Calculated properties

DFT (PBEsol) run on TaMo in Cmmm, (001) biaxial strain, ε_∥ = +1.6%, ε_⊥ = 0 finished: density of states within about 0.2 eV of the Fermi level = 0.716 states/eV per atom, mean Fermi velocity = 6.604 10⁵ m/s, energy relative to the unstrained cell = 13.29 meV/atom, mean in-plane stress, positive in tension = 7.660 GPa
DFT (PBE) run on ordered CsAuBr2.5Cl0.5 in Fmm2 finished: energy of formation = -1.01 eV per atom
GFN1-xTB (tight binding) run on Ga5AlN6 in Cm, ε_biax = -2.4% in the (001) plane finished: energy relative to the unstrained cell = 8.337 meV/atom, mean in-plane stress, positive in tension = -4.440 GPa
DFT (PBE) run on ordered Co2Ge0.5Sn0.5 in P-6m2 finished: density of states within about 0.2 eV of the Fermi level = 1.431 states/eV per atom, spin polarisation near the Fermi level = -52.91 %, largest spin moment on one atom = 0.935 μB
DFT (PBE) run on 4H-carbon finished: volume = 5.7 Å³ per atom [measured: C (Fd-3m): volume = 5.67 Å³/atom (diffraction)]
MACE-MPA-0+D3(BJ) (machine-learned potential) run on ordered W0.75Mo0.25Se2 in P-6m2, ε_biax = -2% in the (0001) plane finished: energy relative to the unstrained cell = 11.69 meV/atom, mean in-plane stress, positive in tension = -4.740 GPa
DFT (PBEsol) run on B2NSb in R3m finished: density = 5.531 g/cm³, mean distance to the nearest neighbour = 1.774 Å, lattice constant a = 3.195 Å, lattice constant c = 16.03 Å, mean distance from the Sb site to its 4 nearest neighbours = 2.174 Å
DFT (LDA) run on N2PCl in P3m1 finished: volume = 10.8 Å³ per atom